Calculated properties

Zr6ZnSn in Pm-3 / HSE / mean atomic volume 21.6 A^3/atom
Cd2HgMg2S5 in R3m / MACE-MPA-0 (machine-learned potential) / second-order elastic constant C44 12.88 GPa / ν (Hill average) 0.365 / longitudinal acoustic velocity (polycrystalline average) 4.139 km/s / transverse wave speed cT in a polycrystalline solid 1.911 km/s / ΘD (elastic) 218.6 K
Li2HgSiTe4 in I-42m / HSE / theoretical bandgap 1.61 eV
InAl2BP4 in R3m / PBEsol+D3 / mean atomic volume 19.4 A^3/atom
CsYMgSe3 in Cmcm / GGA-PBEsol / K0 24 GPa
Na2LiTaS4 in P-42m, uniaxial strain ∥ [100]: -2% / r²SCAN / mean atomic volume 35.5 A^3/atom
CGe5Si2 in P3m1 / HSE (remark: doubtful: it includes the strain energy of another functional's geometry) / heat of formation 0.35 eV/atom
Mn3Ge in I4/mmm / GGA-PBEsol (remark: not the ground state) / electronic DOS in a window of about ±0.2 eV centered on the Fermi energy 0.748 states/eV per atom / average Fermi velocity 2.629 10⁵ m/s / spin polarisation near the Fermi level -9.73 % / maximum site-projected spin moment 1.768 Bohr magnetons [experimental value: ordered moment = 1.9 μB (D0_22, for Mn, 298 K, composition Mn3.4Ge, site II)]
Pb3SnSTe3 in R3m, -2% uniaxial strain along [0001] / HSE / mean lateral strain ε_lat 0.606 %
FrRbAg2TeSe in C2/m / r²SCAN+D4+SOC (remark: doubtful: it includes the strain energy of another functional's geometry) / E_mix (ref. FrRbAg2Te2 and FrRbAg2Se2, both P-3m1) 5.956 meV atom⁻¹
ScAl2N3 in I-4m2, -1% uniaxial strain along [001] / r²SCAN / mean atomic volume 11.7 A^3/atom
Y3Pd2Cu in P4/mmm / r²SCAN / electronic DOS in a window of about ±0.2 eV centered on the Fermi energy 0.569 states/eV per atom / isotropically averaged Drude plasma energy 4.905 eV / ωp (basal plane) 5.268 eV / Drude plasma energy ħω_p along the c axis 4.085 eV / (ρλ)_avg over directions 12.30 10⁻¹⁶ Ω m² / basal-plane resistivity scaling figure of merit (ρ0λ) 10.75 10⁻¹⁶ Ω m²
BaZnAl3 in I4mm / PET-OMat-S (machine-learned potential) (remark: without LO-TO splitting) / top zone-centre optical mode 274 cm⁻¹
MgCdO2 in Pmmn / HSE / theoretical bandgap 2.35 eV
Hg7S5Se2 in R3m / HISS / theoretical bandgap 0.29 eV
Sn3S5Te in P3m1, with the lattice vectors of Zr3S5Te / rVV10 / frequency of the lowest Γ-point optical mode (negative values denote imaginary frequencies) 20.93 cm⁻¹
SrHN in Cmcm / EV93 / ⟨ε∞⟩ 4.016 / direction-averaged n(0) 2.004
LuAgOS in Cmme / r²SCAN (remark: doubtful) / directionally averaged hole effective mass (harmonic mean) 0.690 m_e
V5Au in Cmmm / r²SCAN+SOC / mean atomic volume 13.8 A^3/atom
PbCd5Te6 in R3 / GGA-PBEsol / K0 35 GPa
Heusler Co2MnGa in Fm-3m, [111] axis strained by +4.5%, remaining dimensions unchanged / HSE / theoretical bandgap 0.00 eV [experimental value: unstrained Co2MnGa (L2_1 full Heusler, Fm-3m): band gap = 0 eV (metallic, no gap)]
Mn10PbSi in C2/m / GGA-PBEsol (remark: doubtful) / electronic DOS in a window of about ±0.4 eV centered on the Fermi energy 1.046 states/eV per atom / spin polarisation near the Fermi level 7.87 % / shear modulus (VRH average) 96.84 GPa / polycrystalline Young's modulus (Hill) 250.2 GPa / maximum site-projected spin moment 2.768 Bohr magnetons / ν (Hill average) 0.292
MoPt in P4/mmm / PET-OMAD-S (machine-learned potential) (remark: without LO-TO splitting) / top zone-centre optical mode 186 cm⁻¹
GaAl3N4 in P3m1 / vdW-DF3-opt2 / mean atomic volume 10.8 A^3/atom